DFT results

| Formula | Symmetry | Case | Theory | Remark | Result | experiment |
|---|---|---|---|---|---|---|
| NbTaAsP3 | Cm | - | GGA-PBEsol | - | ΔH_f -0.7 eV per atom | - |
| CrAu2O2 | P-3m1 | - | r²SCAN | doubtful | density of states within about 0.2 eV of the Fermi energy 0.362 states/eV per atom | - |
| Ir2Pt | Immm | on the lattice of Ir2Ni | r²SCAN | - | density of states within about 0.2 eV of the Fermi energy 0.939 states/eV per atom; mean Fermi speed 5.710 10⁵ m/s; Drude ħω_p (rms average over x, y and z) 9.125 eV; product of resistivity and electron mean free path, averaged over directions 4.271 10⁻¹⁶ Ω m² | - |
| MoWOF8 | Cm | - | TM | - | largest atomic spin magnetic moment 1.390 μB | - |
| Rb3CsSe2 | P-4m2 | - | PET-OMat-S (machine-learned potential) | - | Hill-averaged shear modulus G_H 5.72 GPa; modulus of elasticity (Hill average) 15.01 GPa; elastic constant C11 21.30 GPa; elastic constant C12 11.00 GPa; elastic constant C13 7.96 GPa; elastic constant C33 23.54 GPa | - |
| Sn2Ir2Mg | P-3m1 | +0.75% biaxial strain in the (11-20) plane | PET-OMat-S (machine-learned potential) | - | lowest Γ-point phonon frequency excluding acoustic modes (imaginary reported as negative) 70.31 cm⁻¹ | - |
| HfN | P63/mmc | - | WC | - | volume 11 A^3/atom | HfN (Fm-3m): volume 11.53 Å³/atom (diffraction) |
| MoTiS4 | R3m | - | optB88-vdW | - | ΔH_f -1.2 eV per atom | - |
| MgPb3S4 | R-3m | - | GGA-PBEsol | - | lowest Γ-point phonon frequency excluding acoustic modes (imaginary reported as negative) 41.04 cm⁻¹; average lattice thermal conductivity at 300 K 1.288 W/m·K; basal-plane (⊥ c) lattice thermal conductivity at T = 300 K 1.207 W/m·K; lattice thermal conductivity κ_L along c at 300 K 1.449 W/m·K; isotropic average of the lattice thermal conductivity tensor at 300 K in the absence of isotopic disorder 1.290 W/m·K | - |
| GaTi4N2S | P-6m2 | - | r²SCAN+rVV10 | - | density of states within about 0.2 eV of the Fermi energy 0.489 states/eV per atom | - |
| Y3AlC | Pm-3m | - | HSEsol | doubtful: differences from other cells or methods may come from unequal k-meshes, smearings or other settings | lowest Γ-point phonon frequency excluding acoustic modes (imaginary reported as negative) 112.6 cm⁻¹ | - |
| CoZr2 | I4/mcm | - | r²SCAN | - | lowest Γ-point phonon frequency excluding acoustic modes (imaginary reported as negative) 86.09 cm⁻¹ | - |
| LaCoPoO6 | P312 | +1.5% biaxial strain in the (0001) plane | HSE06 | - | computed direct gap E_g,dir 3.035 eV | - |
| Al2Ru | Fddd | -1% biaxial strain in the (001) plane | GGA-PBEsol | without LO-TO splitting | ω_max(Γ) 474 cm⁻¹ | - |
| RuSi | P21/c | on the lattice of CoSi | HSE12s | - | computed band gap E_g 0.0 eV | unstrained RuSi (P213): band gap 0.31 eV (activated resistivity) |
| InPdLi2 | F-43m | - | LDA | - | density of states within about 0.2 eV of the Fermi energy 0.361 states/eV per atom; mean Fermi speed 8.979 10⁵ m/s | - |